| Compound | Symmetry | Theory | Result | measured |
|---|---|---|---|---|
| ZnAl2O4 spinel | - | HSE06 | elastic stiffness constant C33 305 GPa; elastic stiffness constant C44 151 GPa; elastic stiffness constant C66 151 GPa | C44 = 139 GPa (spinel, single crystal, 298 K, Brillouin scattering) |
| CsLu7Se11 | Cmce, No. 64 | r2SCAN+D4 | a 15.867 Å; lattice constant b 13.844 Å; lattice parameter c 19.502 Å | a = 15.849, b = 13.858, c = 19.509 Å (293 K, diffraction, on the paper's own axes) |